Calculated properties

formula  symmetry  case  functional  remark  result  lab value
Ta2VC3  I4/mmm  neutral C vacancy (next to 5 Ta and 1 V), 30-atom cell, from the pure elements  GGA-PBEsol  -  formation enthalpy 0.45 eV  -
chalcopyrite MgSiAs2  -  Li(i) (q = 0), 32-atom cell, chemical potentials of the pure elements  GGA-PBE  -  formation enthalpy 0.37 eV  -
Pd2Pt2Cd8MgZn3  Fmm2  -  GGA-PBE  -  DOS within ~0.4 eV of E_F 0.358 states/eV per atom; mixing enthalpy with respect to Pmm2 PdPtCd4Zn2 and Pmm2 PdPtCd4Mg2 -3.669 meV/atom  -
indium selenide (InSe)  R3m  -  PET-MAD-S 1.6+D3(BJ) (machine-learned potential)  -  formation energy from the elements -0.67 eV/atom  formation enthalpy -118 kJ/mol, or -0.611 eV per atom (at 298 K)
L10 FeNi  P4/mmm  (110) surface, 5.2 Å film  PW91  -  DOS within ~0.2 eV of E_F 0.998 states/eV per atom; spin polarization near E_F -61.74 %; largest on-site spin moment 2.920 μ_B  -
rock-salt PbSe  -  (110) face, 11.0 Å thick film  GGA-PBE  -  VBM depth below vacuum 4.47 eV  -
titanium palladium silicide (TiPdSi2)  P2_1/m  (010) face, 5.3 Å thick film  GGA-PBE  -  surface energy 1.36 J/m²  -
PbSiGe2  Pmn2_1  (100) face, 8.4 Å thick film  r2SCAN+SOC  -  calculated smallest direct gap 0.407 eV  -
MgCd3Se2Te2  Pm  V(Mg) (q = 0), 32-atom cell, chemical potentials of the pure elements  r²SCAN  doubtful: it includes the strain energy of another functional's geometry  formation enthalpy 3.92 eV  -
MgHgSeTe  R3m  -  GGA-PBEsol  -  formation energy from the elements -0.55 eV/atom  -
L12 Ag3In  Pm-3m  V(In) (q = 0), indium-rich, 32 atoms/cell  MACE-MPA-0 (machine-learned potential)  -  formation enthalpy 0.91 eV  -
Pd-Li-Bi compound Pd2LiBi  P4/mmm  -  PET-OMat-S (machine-learned potential)  -  lowest optical phonon frequency at Γ (imaginary shown as negative) 82.35 cm⁻¹  -